Calculated properties

[DFT (r2SCAN)] HfIr3B4 (P-3, trigonal): a-axis length = 7.581 Å, c = 3.507 Å
[r²SCAN+D3(BJ)-ATM] Ba3W2O9 (R-3c, rhombohedral), Na atom occupying a Ba lattice site (NaBa), 1 out of 6: net spin magnetisation per cell = 1 μ_B, largest atomic spin magnetic moment = 0.694 μ_B
[MS-PBEl] La9AlSn2 (P4/mmm), neutral La vacancy (site 2 of 4), 24-atom cell: density of states within about 0.4 eV of the Fermi energy = 1.168 states/eV per atom
[hybrid DFT (HSE06)] Y2Ge2Bi (P4/mbm, tetragonal), neutral Ge monovacancy (VGe), 30-atom simulation cell: density of states within about 0.4 eV of the Fermi energy = 0.402 states/eV per atom
[r²SCAN-L] Ta2MoN3 (P-62m, hexagonal): density of states within about 0.2 eV of the Fermi energy = 0.662 states/eV per atom
[r²SCAN+D3(BJ)-ATM] HfPtPd2 (P4/mmm), neutral Hf-on-Pt antisite, 32-atom cell (remark: doubtful: the average over energy may be far from the value at the Fermi level itself, and can even change the other way): density of states within about 0.4 eV of the Fermi energy = 0.328 states/eV per atom
[hybrid DFT (HSE06)] Eu2Ca4Sn3Pb5 (C2): net spin moment = 1.01 Bohr magnetons per atom
[optB86b-vdW] Heusler MnCo2Ge: density of states within about 0.4 eV of the Fermi energy = 0.409 states/eV per atom, degree of spin polarisation around E_F = 60.40 %, largest atomic spin magnetic moment = 2.985 μ_B; vs experiment: ordered moment 3.61 μB (for Mn, spin moment, neutron scattering)
[DFT (PBEsol)] Cs2ZnCl2F3 (Cmmm, orthorhombic): calculated bandgap energy = 0.00 eV
[r²SCAN+rVV10] Ba2AgGa3 (Fmmm), K substituting for Ba (next to 2 Ag and 10 Ga), 1 in 8: density of states within about 0.4 eV of the Fermi energy = 0.636 states/eV per atom
[r²SCAN+rVV10] RhTeBr (P21/m, monoclinic): electron effective mass = 0.36 m_0
[sX-LDA] BeHg3S4 (P-43m, cubic): absorption edge at α = 10 μm⁻¹ = 2.527 eV, R(589 nm) = 24.95 %, n(589 nm) = 2.958, Im(ñ) at 589 nm = 0.317, n(193 nm) = 2.131, Im(ñ) at 193 nm = 1.345
[BEEF-vdW] Mg2NiAl3 (P63/mmc, hexagonal), neutral Al monovacancy (VAl), 36-atom supercell, referenced to the pure elements (remark: doubtful: it includes the strain energy of another functional's geometry): ΔE_f = 0.87 eV
[r²SCAN+rVV10] Ti2ZrMoTe8 (P2/m), sheet, 2 layers (remark: not the ground state): E_vac − E_F = 5.06 eV
[DFT (r2SCAN)] Hf3Co2PtGe3 (Amm2, orthorhombic): mass per unit volume = 12.74 g/cm³, avg. NN distance r_NN = 2.523 Å, a-axis length = 3.900 Å, cell length b = 10.94 Å, c = 6.515 Å, average distance d_avg from Pt to the 12 nearest atoms = 2.820 Å
[rVV10] TaV2WTe8 (Imm2): density of states within about 0.4 eV of the Fermi energy = 0.567 states/eV per atom, degree of spin polarisation around E_F = -5.11 %, largest atomic spin magnetic moment = 1.007 μ_B
[optB88-vdW] Ag4SnBi (F-43m, cubic), Sb atom occupying a Bi lattice site (SbBi), 1 out of 4: density of states within about 0.4 eV of the Fermi energy = 0.335 states/eV per atom
[DFT (r2SCAN)] Y3Sb2Se (P-3m1, trigonal), (11-20) face, 8.5 Å slab: density of states within about 0.2 eV of the Fermi energy = 0.435 states/eV per atom
[BEEF-vdW] Ga4N3P, (11-20) slab, approximately 8 Å thick, indexed in the unit cell of the ordered structure: valence band maximum below the vacuum level = 5.14 eV
[DFT (LDA)] 3R-silver indium oxide, Fe atom occupying an In lattice site (FeIn), 1 out of 7: net spin magnetisation per cell = 4.926 μ_B, largest atomic spin magnetic moment = 3.807 μ_B
[HSEsol] molybdenum dioxydichloride (MoO2Cl2), N atom occupying an O lattice site (NO) (site 2 of 2) in a sheet, 1 out of 8: valence band maximum below the vacuum level = 8.70 eV
[PET-OMAD-S (machine-learned potential)] Zn4SnSi3P8 (C2): V/N = 19.6 A^3/atom
[DFT (PBEsol)] Ti4Fe5Ga (P4/mmm, tetragonal), (101) face, 8.6 Å slab: net spin moment = 0.32 Bohr magnetons per atom
[DFT (PBEsol)] CoPdNi2 (R3m, rhombohedral), (11-20) face, 6.4 Å slab: net spin moment = 0.89 Bohr magnetons per atom
[PET-MAD-S 1.6 (machine-learned potential)] Hf2GeSb (R3m, rhombohedral), Pb atom occupying a Sb lattice site (PbSb), 1 out of 13: ΔE_sub = 1.35 eV
[MACE-MPA-0 (machine-learned potential)] Nb4CuGaC2 (P-6m2): incompressibility = 153 GPa
[DFT (LDA)] SrSnF6 (Fm-3m, cubic): electron effective mass = 0.69 m_0
[DFT (r2SCAN)] Cr3Si-type Nb3Pt, Y atom occupying a Pt lattice site (YPt), 1 out of 8: a-axis length = 5.207 Å, mean distance between the dopant and its 12 nearest neighbours = 2.990 Å, volume change per atom = 2.059 %
[OFR2] ZrNi4Ga (F-43m, cubic): density of states within about 0.4 eV of the Fermi energy = 0.826 states/eV per atom
[hybrid DFT (HSE06)] lead metastannate (PbSnO3) (R-3c, rhombohedral), (11-20) face, 5.8 Å slab: electron affinity (EA) = 1.37 eV
[TM] Mg2Cd3Te5 (C2), (100) surface, 20.4 Å film: calculated minimum direct band gap = 1.195 eV; vs experiment: Cd0.6Mg0.4Te (alloy, F-43m): band gap 2.35 eV (film, 5 K)
[hybrid DFT (HSE06)] TaW2Mo8 (C2/m, monoclinic) (remark: doubtful: it includes the strain energy of another functional's geometry): E_f = -0.06 eV/atom